First-principles data

formula & space group & system & functional & remark & ω_max(Γ) [cm^-1] & measured \\
\hline
Al2AsSb & R3m & +1.5% shear strain between [1-100] and [0001] & PET-OMat-S+D3(BJ) (machine-learned potential) & without LO-TO splitting & 365 & - \\
B2 RuAl & Pm-3m & at 2 GPa & r2SCAN meta-GGA & without LO-TO splitting & 330 & - \\
Co3S4 & Fd-3m & - & MACE-MPA-0 (machine-learned potential) & without LO-TO splitting & 381 & Co3S4 (cubic thiospinel, Fd-3m): highest zone-centre phonon 389 cm⁻¹ (film, Raman spectroscopy) \\
SnSi4C5 & R3m & - & PET-OMAD-S+D3(BJ) (machine-learned potential) & without LO-TO splitting & 917 & - \\
scandium aluminate & #161 & - & MACE-MPA-0 (machine-learned potential) & without LO-TO splitting & 694 & - \\
Ag4AsF & #166 & - & PET-MAD-S 1.6 (machine-learned potential) & without LO-TO splitting & 310 & - \\
K5AgSe3 & P-62m & - & DFT (PBEsol) & without LO-TO splitting & 174 & - \\
SiGe3 & #115 & +3.6% (001) biaxial strain, out-of-plane dimension fixed & SevenNet-l3i5 (machine-learned potential) & without LO-TO splitting & 314 & - \\
HgBe4Te5 & #119 & - & SevenNet-l3i5 (machine-learned potential) & without LO-TO splitting & 462 & - \\
half-Heusler LuNiBi & #216 & - & DFT (PBE) & without LO-TO splitting & 169 & - \\
zincblende SiGe & #216 & (110)-plane biaxial strain: +3.6% & PET-MAD-S 1.6 (machine-learned potential) & without LO-TO splitting & 400 & Si0.5Ge0.5 (diamond-type random alloy, Fd-3m): highest zone-centre phonon 490 cm⁻¹ (film, 300 K, Raman scattering) \\
Mg2CdZnO4 & #123 & (001)-plane biaxial strain: +1.5% & DFT-LDA & without LO-TO splitting & 618 & - \\
YFeO3 & Pm-3m & - & DFT (PBEsol) & without LO-TO splitting & 749 & - \\
InGaTe2 & #140 & +3.6% (001) biaxial strain, out-of-plane dimension fixed & DFT (PBE) & without LO-TO splitting & 211 & - \\
δ-yttrium dihydride & #225 & - & r2SCAN meta-GGA & without LO-TO splitting & 1129 & - \\
alpha-cristobalite GeO2 & P41212 & -0.5% uniaxial strain along [110] & DFT (PBEsol) & without LO-TO splitting & 907 & unstrained GeO2 (rutile-type, P42/mnm): highest zone-centre phonon 873 cm⁻¹ (300 K, micro-Raman spectroscopy) \\
NaAuSe & P4/nmm & - & rev-vdW-DF2 & without LO-TO splitting & 202 & - \\
Cd2SeTe & #160 & (0001)-plane biaxial strain: +2.4% & bond-order (force field) & without LO-TO splitting & 208 & - \\
NiAuIn2 & #10 & - & PET-OMat-S (machine-learned potential) & without LO-TO splitting & 210 & - \\
L12 Au3Ni & #221 & at 8 gigapascals & EAM (force field) & without LO-TO splitting & 174 & - \\
willemite-II silicon nitride & - & - & DFT (PBE) & without LO-TO splitting & 906 & Si3N4 (beta, P63/m): highest zone-centre phonon 1045 cm⁻¹ (ceramic, 300 K, micro-Raman) \\
SnSi7 & Pm & +1.5% biaxial strain in the (100) plane, other dimensions held & GFN1-xTB (tight binding) & without LO-TO splitting & 446 & - \\
FeNi2 & #139 & - & DFT (PBEsol) & without LO-TO splitting & 296 & - \\
rocksalt rubidium chloride & - & - & SCAN & without LO-TO splitting & 135 & RbCl (Fm-3m): highest zone-centre phonon 118 cm⁻¹ (film, far-infrared transmission) \\
Mg3CTe & Pm-3m & -0.8% biaxial strain in the (001) plane & DFT (PBEsol) & without LO-TO splitting & 542 & - \\
RuNi2Cd & #225 & - & SevenNet-l3i5 (machine-learned potential) & without LO-TO splitting & 196 & - \\
ferroelectric LiNbO3 & R3c & -0.5% uniaxial strain along [11-20] & DFT (PBE) & without LO-TO splitting & 859 & unstrained LiNbO3 (R-3): highest zone-centre phonon 738 cm⁻¹ (powder, Raman scattering) \\
NaH & Fm-3m & -1.2% uniaxial strain along [001] & DFT (PBEsol) & without LO-TO splitting & 568 & unstrained NaH (Fm-3m): highest zone-centre phonon 500.3 cm⁻¹ (powder, zone-centre TO phonon) \\
Sc3InGa2N6 & #8 & - & MACE-MPA-0 (machine-learned potential) & without LO-TO splitting & 589 & - \\
Li3Cd & #225 & - & DFT (PBE) & without LO-TO splitting & 342 & - \\
GeSi7 & #25 & +3% [100]/[010] shear strain & DFT-LDA & without LO-TO splitting & 513 & - \\
YbC6 & #194 & (0001)-plane biaxial strain: -2.25% & PET-OMat-S (machine-learned potential) & without LO-TO splitting & 1612 & unstrained YbC6 (stage-1 graphite intercalation compound, P63/mmc): highest zone-centre phonon 1515 cm⁻¹ (300 K, micro-Raman) \\